First-principles data

CdIn2GeO6 (R3), neutral In vacancy (site 1 of 2), 40-atom cell, from the pure elements by DFT-PBEsol -> formation energy 8.15 eV
SnCu2Cl6 (R3), I at the Cl position (I(Cl)) (site 2 of 2), 1 of 24 replaced by r²SCAN+D3(BJ) -> cell length a 6.400 Å, unit-cell edge length c 17.85 Å, mean nearest-neighbor distance d_NN of the dopant site 2.490 Å, lattice volume change on a per-atom basis 2.746 %
Pd9Nb2Y (I4/mmm), neutral Pd monovacancy (V(Pd)) (site 4 of 4), 24-atom cell, μ_i = μ_i(pure element) by DFT-PBEsol -> formation energy 2.11 eV
Ga4Rh5Ta (P4/mmm), In at the Ga position (In(Ga)) (site 2 of 2), 1 of 16 replaced by DFT-r2SCAN -> D(E) averaged from about 0.4 eV below to about 0.4 eV above E_F 0.367 states/eV per atom
chalcopyrite InCuSe2, W at the Cu position (W(Cu)), 25% W substitution by DFT-r2SCAN -> computed energy gap between occupied and unoccupied states 0.000 eV
Au2InSb(11-20) (R-3m), 8.3-Å-thick slab by HISS -> D(E) averaged from about 0.2 eV below to about 0.2 eV above E_F 0.350 states/eV per atom
ordered In0.125Ga0.875Te0.125Se0.875 (P3m1), neutral Se monovacancy (V(Se)) (site 6 of 7), 48 atoms/cell by HISS -> computed maximum bandgap in the neighbourhood of the Fermi energy 0.726 eV, computed energy gap between occupied and unoccupied states 0.726 eV
BaIn3Bi2 (C2/m), (110) surface, 10.6 Å film by PET-OMat-S (machine-learned potential) -> surface energy per unit area 0.25 J/m2
PbSnO3 (C2/c), neutral O vacancy (site 2 of 3), 40-atom cell by PBEsol0 -> computed maximum bandgap in the neighbourhood of the Fermi energy 2.803 eV, computed energy gap between occupied and unoccupied states 2.803 eV [expt.: undoped PbSnO3 (Fd-3m): band gap = 2.8 eV (powder, UV-vis diffuse reflectance)]
Zn5Mg2O7 (C2/m), Al at the Zn position (Al(Zn)) (site 1 of 3), 1 of 15 replaced by DFT-HSE06 (remark: doubtful: it includes the strain energy of another functional's geometry) -> ΔE_sub -1.67 eV
ordered Al0.5Ga0.5 (Amm2), Si at the Al position (Si(Al)) (next to 8 Al and 2 Ga), 1 of 15 replaced by DFT-r2SCAN -> cell length a 8.949 Å, cell length b 2.757 Å, unit-cell edge length c 8.497 Å, doped-site bond distance d_avg, averaged over the 10 nearest neighbours 2.766 Å, lattice volume change on a per-atom basis -0.510 %
BiPd2(10-10) (P-62m), 6.7-Å-thick slab by r²SCAN+SOC -> computed band gap 0.00 eV [expt.: bulk BiPd2 (B8_1, P63/mmc): band gap = 0 eV (a metal, no gap)]
Sr3SSe2(11-20) (P-3m1), 8.7-Å-thick slab by DFT-PBEsol -> surface energy per unit area 0.80 J/m2
Ca2Ni3O8 (C2/m), (110) surface, 15.0 Å film by BEEF-vdW (remark: doubtful: it includes the strain energy of another functional's geometry) -> surface energy per unit area 1.03 J/m2
NiCo2W (I4/mmm) by SevenNet-0 (machine-learned potential) -> volume 11.8 Å³/atom
AlZn4Au3Ba2 (P-4m2) by DFT-r2SCAN -> D(E) averaged from about 0.4 eV below to about 0.4 eV above E_F 0.469 states/eV per atom
PtNiCu3 (Imm2), (110) surface, 6.3 Å film by AM05 -> computed band gap 0.00 eV
Cu4Ni3(100) (C2/m), 10.8-Å-thick slab by DFT-r2SCAN -> average distance from each atom to its closest neighbor 2.376 Å, film thickness (nucleus to nucleus) 9.861 Å, smallest interatomic separation 2.275 Å
NiMoTiHf (F-43m), neutral Ni-on-Ti antisite (Ni(Ti)), 32-atom cell, μ_i = μ_i(pure element) by DFT-HSE06 (remark: doubtful: it includes the strain energy of another functional's geometry) -> formation energy 1.86 eV
Pd2NiSn4 (R-3m) by r²SCAN+SOC -> D(E) averaged from about 0.4 eV below to about 0.4 eV above E_F 0.365 states/eV per atom
RhIrY2 (P4/mmm), neutral Ir monovacancy (V(Ir)), 32 atoms/cell by DFT-PBEsol -> D(E) averaged from about 0.4 eV below to about 0.4 eV above E_F 0.477 states/eV per atom
HfMoZrSnSe8 (P-1) by optB88-vdW -> D(E) averaged from about 0.4 eV below to about 0.4 eV above E_F 0.455 states/eV per atom
L10 PtCo (P4/mmm), Be at the Pt position (Be(Pt)), 1 of 16 replaced by PBEsol+DMFT -> long-time d-shell moment in the paramagnet (maximum over sites) 1.398 Bohr magnetons, largest unscreened (instantaneous) d-shell local moment 1.845 Bohr magnetons
ZnPd2PtSc4 (C2/m) by DFT-r2SCAN -> volume 18.0 Å³/atom